Computed values

AgCuAl2 (P4mm) was studied in PET-OMat-S (machine-learned potential), where its cell volume per atom equals 15 Å^3/atom.

Within r2SCAN, BaZrO2Se (P4/mmm) (at 5 gigapascals) is found to have a lowest zone-center optical phonon frequency (negative if imaginary) of -121.5 cm-1.

Within LDA, ZrReB4 (P-6m2) (in the unit cell of NbReB4) is found to have a calculated bandgap energy of 0.0 eV.

Within PBE, Mo2Ga3 (P4/m) is found to have a cell volume per atom of 16 Å^3/atom.

HMnO2 (Pnma) (started as Pnma) was studied in r2SCAN (remark: not the ground state), where its net spin moment equals 1.0 μ_B/atom.

Within GFN1-xTB (tight binding), ordered Sn0.5Si0.5Ge4C (Cm) is found to have a cell volume per atom of 20 Å^3/atom.

Co3PtSi4 (R3) (uniaxially strained by +2% along [0001], zero transverse strain) was studied in PBE (remark: doubtful), where its strain energy Es equals 4.701 meV/atom.

Al7PAs6 (R3m) was studied in PBE, where its calculated direct gap Eg,dir equals 1.857 eV.

Experiment gives NdGaO3 (Pnma) a volume of 11.44 Å³/atom (diffraction). neodymium gallate (Pm-3m) was studied in MACE-MPA-0 (machine-learned potential), where its cell volume per atom equals 12 Å^3/atom.

Within PBEsol, Fe2PtPd (Cmmm) (at 8 gigapascals) is found to have an electronic DOS in a window of about ±0.2 eV centered on the Fermi energy of 0.618 states/eV per atom, a mean Fermi velocity ⟨vF⟩ of 4.485 10⁵ m/s, a spin polarization near EF of -39.86 % and a maximum spin magnetic moment on a single atom of 2.783 μ_B.

In the lab, CdSe (P63mc) shows a volume of 28.05 Å³/atom (diffraction). zinc-blende cadmium selenide was studied in PET-OMAD-S (machine-learned potential), where its cell volume per atom equals 28 Å^3/atom.

Ti3V2CN4 (R3m) (at 6 gigapascals) was studied in GFN1-xTB (tight binding), where its cell volume per atom equals 8 Å^3/atom.